First-principles data

We ran OFR2 on antifluorite Na2Te and found that its volume is 30.9 Å³ per atom. Measurements on it find a volume of 32.42 Å³/atom (diffraction). When chalcopyrite-type ZnSiP2 is calculated with HSE06+D3, the theoretical least direct gap is 1.92 eV. In the lab, ZnSiP2 (I-42d) shows a smallest direct gap of 3.03 eV (80 K, thermoreflection). When Heusler Co2TiAl (Fm-3m) is calculated with revPBE, the magnetic moment is 0.25 μB per atom. Measurements on Co2TiAl (Fm-3m) find a saturation moment per atom of 0.175 μB (L2_1). We ran B3LYP on B4C (Cm) and found that its theoretical least direct gap is 4.78 eV. Experimentally, B4C (R-3m) has a band gap of 2.09 eV (boron carbide, exact stoichiometry not stated; later revised value). When theta-CuAl2 (I4/mcm) is calculated with OFR2, the lattice constant a is 6.014 Å and the lattice constant c is 4.759 Å. As measured, it has a = 6.07, c = 4.87 Å (θ (tetragonal), precipitate in Al alloy matrix). We ran DFT (PBEsol) on CdLi2GeS4 (Pmn2_1) and found that its formation energy is -0.86 eV per atom. We ran optB88-vdW on Cs2ZnSn3Se8 (P212121) and found that its volume is 33.0 Å³ per atom. When Cs2ZnSn3Se8 (P212121) is measured, the volume is 32.44 Å³/atom (293 K, diffraction). We ran vdW-DF3-opt2 on FeGe2 (I4/mcm) and found that its formation energy is -0.08 eV per atom. When tetragonal WSi2 (I4/mmm) is calculated with PBE+D3, the formation energy is -0.47 eV per atom. In experiments on WSi2 (I4/mmm), the formation enthalpy is -92 kJ/mol (MoSi2-type, C11b, 298 K). We ran vdW-DF2 on sulvanite VCu3S4 and found that its theoretical band gap is 0.92 eV. Measurements on it find a band gap of 1.3 eV (infrared absorption edge). When Heusler GaHfPd2 is calculated with r2SCAN meta-GGA, the formation energy is -0.74 eV per atom. When 211 MAX phase AlTa2C is calculated with RPBE (remark: the same as without the splitting, since it is a metal in RPBE), the highest phonon at Γ with LO-TO splitting is 650 cm⁻¹. When GaMo4S8 (F-43m) is calculated with r2SCAN+rVV10, the theoretical band gap is 0.29 eV. We ran rev-vdW-DF2 on GaTlTe2 (I4/mcm) and found that its theoretical least direct gap is 0.42 eV. We ran PBEsol, harmonic, on the crystal relaxed again in that on InTe (Fm-3m) (remark: without LO-TO splitting) and found that its highest zone-center phonon is 89 cm⁻¹. We ran vdW-DF2 on rocksalt SnTe (Fm-3m) and found that its isotropic shear modulus is 21.9 GPa, its isotropic Young's modulus is 53.7 GPa, its isotropic Poisson's ratio is 0.224, its elastic constant C11 is 85.0 GPa, its elastic constant C12 is 6.1 GPa and its elastic constant C13 is 6.1 GPa. When it is measured, the shear modulus is 20.8 GPa (isotropic average of measured elastic constants), the Young's modulus is 51.2 GPa (ultrasonic pulse echo), the Poisson's ratio is 0.3 (ultrasonic pulse echo), the C11 is 109.3 GPa (298 K) and the C12 is 7.5 GPa (298 K). When zinc-blende GaSb (F-43m) is calculated with B3LYP, the TO phonon at Γ is 213 cm⁻¹. In the lab, it shows a zone-centre TO phonon of 226 cm⁻¹ (infrared reflection band edges). When MnBaO3 (P6_3mc) is calculated with PBE+U, the lattice constant a is 5.775 Å and the lattice constant c is 4.960 Å. In experiments on it, a = 5.7, c = 4.816 Å (powder X-ray diffraction). When rhombohedral Bi2Se3 is calculated with DFT (PBE), the bulk modulus is 11 GPa. In the lab, Bi2Se3 (R-3m) shows a bulk modulus of 32.9 GPa (powder, equation-of-state fit). We ran HSE06+D3 on AlB2-type ThSi2 and found that its lattice constant a is 4.045 Å and its lattice constant c is 4.101 Å. Experiment gives ThSi2 (P6/mmm) a = 4.136, c = 4.126 Å (AlB2 type, low-temperature form). When rocksalt RbBr (Fm-3m) is calculated with optB86b-vdW, the elastic constant C33 is 38.5 GPa, the elastic constant C44 is 3.5 GPa and the elastic constant C66 is 3.5 GPa. As measured, it has a C44 of 4.08 GPa (at 4.2 K, on a single crystal). We ran r2SCAN, Reuss's bound at 300 K on C15 Cr2Zr and found that its bulk modulus is 80 GPa. When Cr2Zr (Fd-3m) is measured, the bulk modulus is 162 GPa (C15). When chalcocyanite (CuSO4) is calculated with HSE06+D3, the volume is 11.2 Å³ per atom. As measured, it has a volume of 11.30 Å³/atom (diffraction). When Mo3Ni2O8 (P6_3mc) is calculated with rVV10, the volume is 11.2 Å³ per atom.